Simulation summary

rock-salt SnAs [Fm-3m] by PBEsol -> DOS within ~0.2 eV of EF 0.311 states/eV per atom, average Fermi velocity 15.12 10⁵ m/s, free-carrier plasma energy averaged over all directions 8.912 eV, orientation-averaged ρλ product 9.255 10⁻¹⁶ Ω m²
trigonal Sn2PtS6 [P-3m1, trigonal] by PET-OMat-S+D3(BJ) (machine-learned potential) -> lowest zone-center optical phonon frequency (negative if imaginary) 29.01 cm⁻¹
zinc blende AlN by PBEsol -> computed band gap 3.2 eV [measured: band gap = 5.4 eV (zincblende, 0 K)]
monoclinic In2ScAlN4 [Cm, monoclinic], -2% [100] uniaxial strain by r²SCAN -> average electron effective mass 0.21 m0
GeSSe, free-standing 2D crystal, biaxial in-plane strain ε = -3% by PBE (remark: doubtful: the k-mesh, or the interpolation on it, may be too coarse) -> mean nearest-neighbor separation 2.464 angstrom, separation of the outermost nuclei along the surface normal 3.001 angstrom, d_max from Ge to its first coordination shell 2.552 angstrom
InAlNSb [R3m] by LDA (remark: without LO-TO splitting) -> highest phonon wavenumber at q = 0 (without LO–TO splitting) 673 cm⁻¹
CdZnS2 [P3m1] by PBEsol -> computed minimum direct band gap 1.315 eV
monoclinic InScAl2O6 [P21/c, monoclinic] by PBE -> computed minimum direct band gap 1.938 eV
AuZn3 [Pm-3m] by PET-OMAD-S (machine-learned potential) -> volume 15 Å^3/atom [measured: AuZn3 (Pm-3n): volume = 15.43 Å³/atom (diffraction)]
CsInI4 [Cmmm] by PBEsol -> ΔHf -1.0 eV atom⁻¹
rhombohedral BiAl3O6 [R3, rhombohedral] by r²SCAN -> harmonic average of the effective mass of holes over crystal directions 1.780 m0, modulus of rigidity (Hill average) 100.7 GPa, VRH Young's modulus 257.9 GPa, elastic constant C11 377.7 GPa, elastic constant C12 152.3 GPa
rhombohedral Ru4CSi3 [R3, rhombohedral] by PET-OMAD-S (machine-learned potential) -> modulus of rigidity (Hill average) 90.16 GPa, VRH Young's modulus 237.9 GPa, elastic constant C11 355.8 GPa, elastic constant C12 160.6 GPa, elastic constant C13 132.0 GPa, elastic constant C33 411.4 GPa
tetragonal BaPbZr2O6 [P4/mmm, tetragonal] by LDA -> ΔHf -3.2 eV atom⁻¹
trigonal SnNbMoSe6 [P3m1, trigonal], in the SnVMoSe6 lattice by rev-vdW-DF2 -> mean nearest-neighbor separation 2.626 angstrom, average of the 6 shortest interatomic distances from the Nb site 2.623 angstrom
stannite-type Cu2FeSnSe4 by MACE-MPA-0 (machine-learned potential) -> volume 24 Å^3/atom
trigonal Li2MnN2 [P-3m1, trigonal], +0.75% [1-100] uniaxial strain by HSE06 -> computed band gap 1.9 eV
MoReTe4, free-standing 2D crystal by PBEsol -> mean nearest-neighbor separation 2.693 angstrom, separation of the outermost nuclei along the surface normal 4.060 angstrom, a 3.367 angstrom, length of lattice vector b 6.181 angstrom, average of the 3 shortest interatomic distances from the Te site 2.734 angstrom
wurtzite AlSb [P63mc], +0.5% biaxial strain in the (0001) plane by PBE -> volume 30 Å^3/atom [measured: unstrained AlSb (F-43m): volume = 28.86 Å³/atom (diffraction)]
orthorhombic BaSrTi2O6 [Pmm2, orthorhombic], +1.6% [001] uniaxial strain by rigid-ion Morse (force field) (remark: doubtful) -> E_strain 2.299 meV per atom, tension-positive uniaxial stress 3.688 GPa
trigonal Al3As2Sb [P3m1, trigonal] by PBE (remark: without LO-TO splitting) -> highest phonon wavenumber at q = 0 (without LO–TO splitting) 358 cm⁻¹
rhombohedral TiWN2 [R-3m, rhombohedral] by PBEsol -> DOS within ~0.2 eV of EF 0.507 states/eV per atom, average Fermi velocity 6.409 10⁵ m/s
monoclinic In3BN4 [Pm, monoclinic] by PBEsol (remark: doubtful: the gap is so narrow that the bands may be inverted) -> average electron effective mass 0.06 m0
TaS2, free-standing 2D crystal, in the TaSe2 lattice by PBE -> computed band gap 0.0 eV
BiSi3 [Im-3m], +1% biaxial strain in the (001) plane by LDA (VWN) (remark: doubtful) -> average Fermi velocity 8.850 10⁵ m/s
rhombohedral Y2Sc2InN5 [R3m, rhombohedral], -1.5% [0001] uniaxial strain by PBEsol -> a 3.325 angstrom, length of lattice vector c 39.42 angstrom, ρ_calc 5.973 g/cm³, mean nearest-neighbor separation 2.307 angstrom, minimum first-shell distance around Y 2.351 angstrom, d_max from Y to its first coordination shell 2.393 angstrom
orthorhombic TaW3Se8 [Imm2, orthorhombic] by rev-vdW-DF2 -> a 3.342 angstrom, length of lattice vector b 25.93 angstrom, length of lattice vector c 5.787 angstrom, ρ_calc 9.036 g/cm³, mean nearest-neighbor separation 2.554 angstrom
monoclinic GeZr2O6 [C2, monoclinic] by MACE-MPA-0 (machine-learned potential) -> modulus of rigidity (Hill average) 8.61 GPa, VRH Young's modulus 22.20 GPa, VRH Poisson's ratio 0.290, isotropic aggregate VP 3.103 km/s, isotropic aggregate VS 1.689 km/s, Debye characteristic temperature from elastic data 201.8 K
orthorhombic AlB2N3 [Fmm2, orthorhombic], 2 GPa by GW (G0W0 from PBE) -> computed minimum direct band gap 4.975 eV
rhombohedral AuScSSe [R3m, rhombohedral] by SevenNet-l3i5 (machine-learned potential) (remark: doubtful: it relaxed to a cell whose proportions differ from the given one's by over 8%) -> ΔHf -0.9 eV atom⁻¹
tetragonal PtBi4 [P4/nbm, tetragonal] by PBEsol -> volume 28 Å^3/atom
GeSnS2Se2, free-standing 2D crystal by HSE06 -> computed band gap 1.2 eV
orthorhombic Ga2AlP3 [Imm2, orthorhombic], +2.25% shear, axes [001] and [100] by HSE06@PBE -> computed band gap 2.2 eV